DFT results

According to DFT-r2SCAN, Li4TeO5 (space group I4/m) has a smallest principal effective mass of holes of 4.83 m_e, a maximum eigenvalue of the hole effective-mass tensor of 7.13 m_e, an energy separation between the VBM and the opposite-spin valence band edge of 0.00 eV and a separation ΔE between the top valence band and the next lower band at the hole band edge of 0.76 eV.

In the lab, LaNbO4 (monoclinic fergusonite, C2/c) shows a band gap of 4.35 eV (powder, UV-vis diffuse reflectance). At the DFT-HSE06 level, LaNbO4 (space group C2/c) shows a calculated minimum direct band gap of 5.40 eV.

At the r2SCAN+rVV10 level, the (0001) surface of ZrSnO3 (space group R-3) shows a surface energy per unit area of 0.1 J m-2.

According to r2SCAN+rVV10, Zr2Sc3Na3O6N2 (space group R-3m) has a density of 4.53 g/cm^3, an energy above the convex hull of competing phases of 71 meV/atom, a cohesive energy of 6.23 eV/atom and a total DOS at the Fermi energy of 0.13 per eV per atom.